{"compound": "α-PbO2-type GeO₂", "space_group": "Pbcn", "system": "+1.5% biaxial (001) strain at constant perpendicular cell length", "method": "PBEsol", "static εr": 15.6, "experiment": "unstrained GeO2 (P42/mnm): static permittivity = 14.5 (single crystal, in the basal plane, infrared reflectance)"}
{"compound": "LaSbO₄", "space_group": "C2/c", "system": "in the LaBiO₄ lattice", "method": "r²SCAN", "static εr": 30.2}
{"compound": "Y₂B₂O₄SeS", "space_group": "Cm", "method": "r²SCAN", "static εr": 9.5}
{"compound": "NaKI₂Cl₄", "space_group": "P-1", "method": "r²SCAN", "static εr": 8.1}
{"compound": "AuCa₂O₂Br", "space_group": "R-3m", "system": "(0001) plane strained biaxially by -4.5%", "method": "r²SCAN", "static εr": 7.9}
{"compound": "NbLa₂LiO₆", "space_group": "P2₁/c", "method": "PBEsol", "static εr": 33.7}
{"compound": "Nb₃CuO₈", "space_group": "C2/c", "method": "PBEsol", "remark": "doubtful", "static εr": 43.8}
{"compound": "Sr₂GeO₄", "space_group": "Fddd", "method": "r2SCAN+D3(BJ)-ATM", "static εr": 8.3}
{"compound": "Na3CuAgAuC6", "space_group": "Cm", "method": "PBEsol", "remark": "doubtful", "static εr": 7.0}
{"compound": "Mg2SnSiN4", "space_group": "I-42m", "system": "-3% uniaxial strain along [100]", "method": "r²SCAN", "static εr": 8.9}
{"compound": "InSeS", "space_group": "P2₁/c", "method": "r²SCAN", "static εr": 12.0}
{"compound": "Zr₃GeO₈", "space_group": "Pmmm", "method": "PBEsol", "static εr": 35.4}
{"compound": "ZnCaOS", "space_group": "P6₃mc", "method": "r2SCAN+D3(BJ)", "static εr": 10.0}
{"compound": "Zn₂CdMg₃O₆", "space_group": "P3m1", "method": "PBEsol", "remark": "doubtful", "static εr": 8.7}
{"compound": "Ca₃GeO₅", "space_group": "P-43m", "method": "PBEsol", "static εr": 12.4}
{"compound": "Sc₃YO₈", "space_group": "Cm", "system": "(010) plane strained biaxially by +0.8%", "method": "PBEsol", "static εr": 13.5}